Simulation summary

Task: estimate the r²SCAN+rVV10 result for PdSe2 [#205] (Pbca prior to optimization).
Answer: bulk elastic modulus 98 GPa

Q: What does GGA-PBE give for La2CoO4 [#139]?
A: The electronic density of states near the Fermi level (within about 0.2 eV) is 0.407 states/eV per atom, the electron spin polarization in an energy window around EF is -63.11 % and the largest local magnetic moment (spin contribution) is 1.533 μ_B.
Experiment gives La2CoO4 (Cmce) an ordered moment of 2.9 μB (for Co).

Q: What does GGA-PBEsol give for ordered W0.375Mo0.625N [#12]?
A: The minimum optical phonon frequency ω_min at the Γ point (imaginary modes negative) is 82.64 cm^-1.

Q: What does DFT-LDA give for Fe2Co3Ni3 [#115] ((001) biaxial strain, ε∥ = +1%, ε⊥ = 0)?
A: The average nearest-neighbor distance is 2.432 Å, the shortest Co nearest-neighbour distance is 2.431 Å and the maximum first-shell bond length around cobalt is 2.473 Å.

Q: What does PET-OMat-S (machine-learned potential) give for Pd5NiTe6 [#164]?
A: The formation energy is -0.34 eV atom⁻¹.

Q: What does SevenNet-l3i5 (machine-learned potential) give for Sr2SnZrO6 [#123]?
A: The formation energy is -2.69 eV atom⁻¹.

Task: estimate the CHGNet 0.3.0 (machine-learned potential) result for A-type Y2O3 [#164] (biaxially strained by -2% in the (10-10) plane).
Answer: E_strained − E_unstrained 2.645 meV per atom and avg. in-plane stress (+ = tension) -1.654 GPa

Q: What does PET-OMat-S (machine-learned potential) give for Pb3WO5BrCl [#63] (biaxially strained by -2% in the (010) plane)?
A: The volume per atom is 19.7 Å³/atom.

Task: estimate the WC result for NaSbF4 [#166] (remark: doubtful).
Answer: effective mass of electrons 1.38 m0

Task: estimate the GGA-PBEsol result for RuFe2Pd [#123] (-1.6% [100] uniaxial strain) (remark: doubtful).
Answer: total magnetic moment per atom 0.00 μB per atom

Q: What does PBE+U give for Li2Mn3NbO8 [#12]?
A: The largest local magnetic moment (spin contribution) is 3.787 μ_B.

Task: estimate the GGA-PBEsol result for NaMnAs [P4/nmm] (+4.5% shear strain between [110] and [001]).
Answer: total magnetic moment per atom 0.00 μB per atom

Q: What does DFT-LDA give for Zn2Ge3Cu3O8 [#99] (remark: doubtful: it relaxed to a cell whose proportions differ from the given one's by over 8%)?
A: The formation energy is -1.02 eV atom⁻¹.

Task: estimate the SevenNet-l3i5 (machine-learned potential) result for rock-salt NaCl [Fm-3m].
Answer: volume per atom 23.0 Å³/atom
When it is measured, the volume is 22.43 Å³/atom (diffraction).

Q: What does MACE-MPA-0 (machine-learned potential) give for Sr2HfTiO6 [Amm2] (+2.4% uniaxial strain along [100], other dimensions held)?
A: The E_strained − E_unstrained is 6.546 meV per atom and the uniaxial tensile stress (negative in compression) is 6.283 GPa.

Q: What does PET-OMat-S (machine-learned potential) give for In7GaNSb7 [#8]?
A: The formation energy is -0.01 eV atom⁻¹.

Q: What does GGA-PBEsol give for TaNO [C2/m]?
A: The a-axis length is 13.06 Å, the cell parameter along the b axis is 3.866 Å, the c lattice constant is 6.698 Å, the theoretical density is 8.697 g/cm³, the average nearest-neighbor distance is 1.947 Å and the β (conventional cell) is 107.6 deg.
When TaNO (C2/m) is measured, a = 12.931, b = 3.874, c = 6.698 Å (powder X-ray diffraction, on the paper's own axes).

Q: What does PET-OMAD-S+D3(BJ) (machine-learned potential) give for Bi3AlO6 [#146] (biaxially strained by -3% in the (0001) plane)?
A: The E_strained − E_unstrained is 17.76 meV per atom and the avg. in-plane stress (+ = tension) is -6.546 GPa.

Q: What does GGA-PBE give for Li2NbAsO6 [#148] (remark: without LO-TO splitting)?
A: The highest-frequency Γ mode without LO–TO splitting is 820 cm^-1.

Q: What does GGA-PBEsol give for Na3As [#225]?
A: The a-axis length is 7.092 Å, the theoretical density is 2.680 g/cm³ and the average nearest-neighbor distance is 3.071 Å.
In the lab, Na3As (Na3As type, P63/mmc) shows a density of 2.37 g/cm³ (X-ray density).

Q: What does GGA-PBE give for SrCaAl4Si4 [P2/m] (-3% biaxial strain in the (001) plane)?
A: The theoretical E_gap is 0.00 eV.

Task: estimate the GGA-PBE result for AlB2-type TaB2 [#191] ((0001) biaxial strain, ε∥ = +1.5%, ε⊥ = 0).
Answer: minimum optical phonon frequency ω_min at the Γ point (imaginary modes negative) 376.6 cm^-1

Q: What does DFT-LDA give for ordered Si3.5Ge1.5C2 [#160]?
A: The volume per atom is 13.7 Å³/atom.

Q: What does rev-vdW-DF2 give for PbMgS2 [#160] (remark: without LO-TO splitting)?
A: The highest-frequency Γ mode without LO–TO splitting is 330 cm^-1.